First-principles data

At the PET-OMat-S+D3(BJ) (machine-learned potential) level, Mo3S5Se3W (Pm) (under +6.75% shear between [010] and [001]) (remark: without LO-TO splitting) shows a highest Γ-point phonon frequency of 445 1/cm. According to r2SCAN, Ge2HfO8Si (Pmmm) (remark: without LO-TO splitting) has a highest Γ-point phonon frequency of 932 1/cm. At the r2SCAN level, CuOScSe (Pmm2) (lattice parameters set to ScCuOTe values) (remark: without LO-TO splitting) shows a highest Γ-point phonon frequency of 334 1/cm. At the PET-OMat-S (machine-learned potential) level, Br2CsIPb (P4/mmm) (remark: without LO-TO splitting) shows a highest Γ-point phonon frequency of 69 1/cm. According to rVV10, InB2N2P (Cm) (remark: without LO-TO splitting) has a highest Γ-point phonon frequency of 1146 1/cm. According to PBE, HfN2Zr (P4/mmm) (remark: without LO-TO splitting) has a highest Γ-point phonon frequency of 492 1/cm. According to PET-OMAD-S (machine-learned potential), As5GaIn4 (Imm2) (remark: without LO-TO splitting) has a highest Γ-point phonon frequency of 237 1/cm. Measurements on In0.8Ga0.2As (alloy, F-43m) find a highest zone-centre phonon of 250 cm⁻¹ (far-infrared reflectivity). According to SevenNet-0 (machine-learned potential), Ba2O6TiZr (P4/mmm) (remark: without LO-TO splitting) has a highest Γ-point phonon frequency of 672 1/cm. According to PET-OMAD-S+D3(BJ) (machine-learned potential), Al2AsSb (P3m1) (+2% uniaxial strain along [1-100], other dimensions held) (remark: without LO-TO splitting) has a highest Γ-point phonon frequency of 356 1/cm. At the PET-OMat-S (machine-learned potential) level, NV (P63/mmc) ((0001)-plane biaxial strain: -1%) (remark: without LO-TO splitting) shows a highest Γ-point phonon frequency of 680 1/cm. According to PET-OMat-S (machine-learned potential), AuBi3Cu2 (P-3m1) (remark: without LO-TO splitting) has a highest Γ-point phonon frequency of 195 1/cm. At the r2SCAN level, anhydrite (CaSO4) (Cmcm) (remark: without LO-TO splitting) shows a highest Γ-point phonon frequency of 1152 1/cm. In experiments on it, the highest zone-centre phonon is 1160 cm⁻¹ (Raman). According to PET-MAD-S 1.6 (machine-learned potential), I2KNa (R-3m) ((0001)-plane biaxial strain: -3%) (remark: without LO-TO splitting) has a highest Γ-point phonon frequency of 161 1/cm. At the GFN1-xTB (tight binding) level, SiGe (P3m1) (+1% uniaxial strain along [0001]) (remark: without LO-TO splitting) shows a highest Γ-point phonon frequency of 431 1/cm. In the lab, Si0.5Ge0.5 (diamond-type random alloy, Fd-3m) shows a highest zone-centre phonon of 490 cm⁻¹ (film, 300 K, Raman scattering). At the PET-OMAD-S (machine-learned potential) level, AlAs2B (R3m) (uniaxially strained by +1.5% along [0001]) (remark: without LO-TO splitting) shows a highest Γ-point phonon frequency of 610 1/cm. At the MACE-MPA-0 (machine-learned potential) level, AgInO (Cmme) (remark: without LO-TO splitting) shows a highest Γ-point phonon frequency of 447 1/cm. At the PBE+D3(BJ) level, Al2NP (P-6m2) (remark: without LO-TO splitting) shows a highest Γ-point phonon frequency of 742 1/cm. According to PET-OMAD-S+D3(BJ) (machine-learned potential), CdSiP2 (I-42d) (remark: without LO-TO splitting) has a highest Γ-point phonon frequency of 493 1/cm. At the PBEsol level, tetragonal PbTiO3 (P4mm) (remark: without LO-TO splitting) shows a highest Γ-point phonon frequency of 652 1/cm. When PbTiO3 (P4mm) is measured, the highest zone-centre phonon is 626.8 cm⁻¹ (tetragonal perovskite, ceramic, 300 K, unpolarised Raman). According to PBEsol, Al2As2GaP (P3m1) (uniaxially strained by -0.5% along [0001]) (remark: without LO-TO splitting) has a highest Γ-point phonon frequency of 423 1/cm. According to PBEsol, Si5Sn3 (P-43m) (remark: without LO-TO splitting) has a highest Γ-point phonon frequency of 424 1/cm. According to LDA, In2PSb (P-4m2) (lattice parameters set to In2AsSb values) (remark: without LO-TO splitting) has a highest Γ-point phonon frequency of 277 1/cm. According to PET-OMAD-S (machine-learned potential), B2 RuSc (remark: without LO-TO splitting) has a highest Γ-point phonon frequency of 215 1/cm. According to PBE, BiNaO2 (C2/c) (remark: without LO-TO splitting) has a highest Γ-point phonon frequency of 456 1/cm.